Simulation summary

Rb<sub>2</sub>AgFeCl<sub>6</sub> in Fm-3m / PBE0 / V/N 26.8 Å^3/atom
GdInCl<sub>6</sub> in R-3 / r2SCAN / V/N 26.9 Å^3/atom
RbCuMnF6 in C2/m / r2SCAN+U / V/N 15.3 Å^3/atom
CuScS<sub>2</sub> in P3m1 / HSEsol / V/N 17.8 Å^3/atom; vs experiment: volume = 18.40 Å³/atom (diffraction)
K<sub>2</sub>BiNbO<sub>6</sub> in Amm2 / r2SCAN / V/N 13.8 Å^3/atom
RbCu<sub>4</sub>Cl<sub>5</sub> in I-4 / HSE06 / V/N 23.5 Å^3/atom
NiCuBe<sub>2</sub> in Fm-3m / PBE / V/N 9.3 Å^3/atom
PH<sub>5</sub>Cl<sub>4</sub> in C2/m / r2SCAN+D4 / V/N 18.2 Å^3/atom
BiUSe in P4/nmm / r2SCAN / V/N 28.2 Å^3/atom
Co2ZrIn in Fm-3m / r2SCAN / V/N 15.6 Å^3/atom
BeMnCrO<sub>4</sub> in P2<sub>1</sub>/c / r2SCAN+U / V/N 9.2 Å^3/atom
Tl3VF6 in R-3m / r2SCAN+U / V/N 19.3 Å^3/atom
PaPtSn in P-62m / r2SCAN / V/N 22.4 Å^3/atom
KNi4Be2As2 in P4/mmm / PBEsol / V/N 14.4 Å^3/atom
As<sub>2</sub>Te<sub>11</sub>Cl<sub>4</sub> in C2 / r2SCAN+D4 / V/N 34.2 Å^3/atom
K<sub>3</sub>Ca<sub>2</sub>MnBi<sub>3</sub> in P4/nmm / r2SCAN / V/N 37.5 Å^3/atom
Rb2KCdCl5 in Pmm2 / r2SCAN+rVV10 / V/N 32.2 Å^3/atom
rock-salt CdTe / HSE06 / V/N 28.0 Å^3/atom; vs experiment: CdTe (F-43m): volume = 34.01 Å³/atom (diffraction)
Pb<sub>9</sub>C<sub>36</sub>ClF<sub>17</sub> in P1 / r2SCAN+rVV10 / V/N 12.7 Å^3/atom
Cs<sub>2</sub>Pb<sub>3</sub>S<sub>4</sub> in Ibam / r2SCAN+rVV10 / V/N 35.1 Å^3/atom
KCuRuF<sub>7</sub> in C2/c / r2SCAN / V/N 14.9 Å^3/atom
TiCr<sub>2</sub>AlC<sub>2</sub> in P6<sub>3</sub>/mmc / r2SCAN / V/N 11.1 Å^3/atom
RbCuO<sub>2</sub> in Cmcm / r2SCAN / V/N 19.4 Å^3/atom; vs experiment: volume = 19.50 Å³/atom (diffraction)
CsIF<sub>6</sub> in Fm-3m / r2SCAN / V/N 31.3 Å^3/atom